Calculated properties

Crystal & Symmetry & Case & observed & Functional & Result \\
\hline
scheelite-type LuVO4 & - & - & LuVO4 (I41/amd): optical gap 3.76 eV (at an unstated temperature, by optical absorption, on a single crystal) & rev-vdW-DF2 & calculated band gap 2.5 eV \\
Ba2Y2O5 & No. 12 & - & - & HSE06+BSE & E_b (lowest direct exciton) 0.602 eV; refractive index n at 589 nm with electron-hole interaction 2.031 \\
Ag4LaY & F-43m & - & - & mBEEF & atomic volume 22 Å³/atom \\
ScGa4N5 & No. 119 & - & - & PET-OMat-S+D3(BJ) (machine-learned potential) & incompressibility 166 GPa \\
InGa4PBi4 & No. 160 & on the lattice of InGa4PSb4 & - & PET-OMat-S (machine-learned potential) & minimum optical phonon frequency ω_min at the Γ point (imaginary modes negative) 12.06 cm^-1 \\
Hf2IrAl3 & No. 166 & - & - & DFT-r2SCAN & enthalpy of formation -0.8 eV/atom \\
Li2Sr2PSb & No. 187 & - & - & DD-r2SCANH & calculated band gap 1.8 eV \\
Ga2B2As3Sb & Cm & - & - & DFT-PBEsol & incompressibility 87 GPa \\